Calculated properties

formula & symmetry & functional & remark & volume [Å³/atom] & lab value \\
\hline
Ga$_3$In$_2$P$_3$S$_3$ & No. 25 & PET-MAD-S 1.6 (machine-learned potential) & - & 23.1 & - \\
MgSeO$_3$ (magnesium selenite) & No. 62 & GGA-PBEsol & - & 11.2 & - \\
Al$_2$Ru$_7$CoTi$_6$ & No. 5 & HSE & - & 13.8 & - \\
SnTiS$_4$ & No. 74 & GGA-PBEsol & - & 21.2 & - \\
Ag$_4$NiSc$_5$ & No. 123 & GGA-PBEsol & - & 18.5 & - \\
Ru$_2$CoTi$_3$Si$_3$ & No. 38 & GGA-PBEsol & - & 13.5 & - \\
Ga$_3$Ir$_3$Ti$_2$HfCa$_3$ & No. 44 & HSE & - & 16.9 & - \\
AgGaTe$_2$ (silver gallium telluride) & No. 31 & GGA-PBEsol & - & 30.1 & AgGaTe2 (I-42d): volume 29.51 Å³/atom (diffraction) \\
AlGaZnO$_4$ & No. 74 & WC & - & 10.0 & - \\
Cs4PdPtNi2H12 & C2/m & PET-OMat-S (machine-learned potential) & - & 17.3 & - \\
Pd$_5$NiSi$_3$ & No. 38 & HSEsol & - & 13.2 & - \\
Al$_6$PtSr & No. 123 & r²SCAN & - & 20.0 & - \\
NiPdCa$_3$ & No. 11 & r²SCAN & - & 25.0 & - \\
Al$_2$LaBaO$_6$ & No. 123 & r²SCAN & - & 11.4 & - \\
NiHfSc & No. 62 & r²SCAN & - & 18.5 & - \\
PtNiRuTa & No. 47 & GGA-PBEsol & - & 13.9 & - \\
InSbTe2 & R-3m & MACE-MPA-0 (machine-learned potential) & - & 33.6 & - \\
MnFe3Co & Cm & GGA-PBEsol & - & 10.8 & - \\
CdHgTe2 & Fdd2 & Stillinger-Weber (force field) & - & 33.8 & - \\
P$_2$Se$_3$ (diphosphorus triselenide) & No. 12 & r2SCAN+D3(BJ) & - & 22.5 & - \\
Er$_2$RuAu$_3$Sn$_2$ & P$\bar{4}$m2 & HSE & doubtful & 20.5 & - \\
YHf2Rh3 & P4/mmm & GGA-PBEsol & - & 17.8 & - \\
Al$_8$NiTa$_2$Nb & No. 69 & GGA-PBEsol & - & 15.3 & - \\
In$_5$PAs$_4$ & No. 44 & SevenNet-0 (machine-learned potential) & - & 28.9 & - \\